Simulation summary

Al4InK3Te8 [Cc] by DFT (r2SCAN) => V/N 35.7 Å³ per atom
Ga2Mo2C [P6_3/mmc] by r2SCAN, for the best-conducting or the mean polarisation => lowest plasmon energy ħω_p (highest-conductivity or averaged polarization) 19.10 eV
hexagonal GaInO3 [P6_3/mmc] by DFT (r2SCAN) => ε_inf 4.07
TeCl [C2/m] by r2SCAN+D4 => V/N 30.0 Å³ per atom
MgKHF2 [P4/mmm] by r2SCAN+rVV10 => ΔEf -2.53 eV per atom
Bi2SnFr2 [Cccm] by r2SCAN+rVV10 => calculated Kane energy at the minimum direct band gap 0.18 eV, calculated energy of the absorption threshold above the fundamental gap 0.36 eV
Cd2HgMg6 [P-62m] by DFT (r2SCAN) => V/N 21.4 Å³ per atom
Sn6Rh4Ba [P-6m2] by DFT (r2SCAN) => spectrally averaged (700–1350 nm) volume-normalised absorption of a small nanosphere in water 5.4 μm² per μm³, spectrally averaged (400–700 nm) volume-normalised absorption of a small nanosphere in water 17.3 μm² per μm³
Sn5SiO12P2 [Iba2] by DD-r2SCANH with spin-orbit coupling => calculated E_gap 5.29 eV
SnKCsClF3 [P2_1/m] by r2SCAN+rVV10 => ΔEf -2.57 eV per atom
Nb2O5 (niobia) [C2] by PBEsol, of the electrons alone, at long wavelengths => refractive index n 2.410, birefringence 0.042 [experiment: Nb2O5 (B, C2/c): refractive index = 2.64 (at 632.8 nm)]
VNbO5 [P4] by DFT (r2SCAN) => V/N 13.3 Å³ per atom
Ni11P4 [P1] by DFT (r2SCAN) => calculated E_gap 0.00 eV
Rb4BaW3O12 [P63] by DFT (r2SCAN) => magnetic moment per atom 0.00 Bohr magnetons per atom
kyanite-type Al2GeO5 by r2SCAN, averaged at 300 K => ⟨mh*⟩ 2.88 m0
1T-PtS2 [P-3m1] by r2SCAN+D4 => V/N 18.9 Å³ per atom [experiment: volume = 18.26 Å³/atom (diffraction)]
PbTh3Sb2 [P-3m1] by DFT (PBEsol) => density 10.01 g/cm^3, N(EF) 0.68 per eV per atom
MgAgF5 [P2_1/m] by DFT (r2SCAN) => V/N 14.3 Å³ per atom
Ba2PoO4 [I4/mmm] by hybrid DFT (HSE06) => calculated direct gap Eg^dir 0.89 eV, density 6.97 g/cm^3, formation energy with respect to competing phases 8 meV atom⁻¹
LiZr2MoIn2 [P4/mmm] by a learned potential, on slabs that it relaxed and DFT didn't => mean surface energy γ of the equilibrium morphology (slabs relaxed by ML force field, not by DFT) 1.40 J m-2, percentage area of the dominant form in the equilibrium habit, from slabs optimised with a machine-learned interatomic potential and not DFT 36 %, flatness of the Wulff construction from slabs optimized with a machine-learned interatomic potential and not with DFT 1.61, Wulff shape elongation (MLIP-relaxed slabs, no DFT relaxation) 1, Wulff particle sphericity Ψ (surface slabs relaxed by a machine-learning force field, not DFT) 0.91
TaTlNa2Se4 [I-42m] by hybrid DFT (HSE06) => calculated E_gap 2.51 eV
C54 titanium disilicide [Fddd] by rev-vdW-DF2 => density 4.08 g/cm^3, formation energy with respect to competing phases 13 meV atom⁻¹, N(EF) 0.39 per eV per atom [experiment: density = 4.02 g/cm³ (C54)]
NbPdBiO5 [Pm] by r2SCAN+rVV10, averaged at 300 K => ⟨mh*⟩ 1.94 m0
In4Cd5Ag2Se12 [P2_1] by r2SCAN+rVV10 => V/N 28.8 Å³ per atom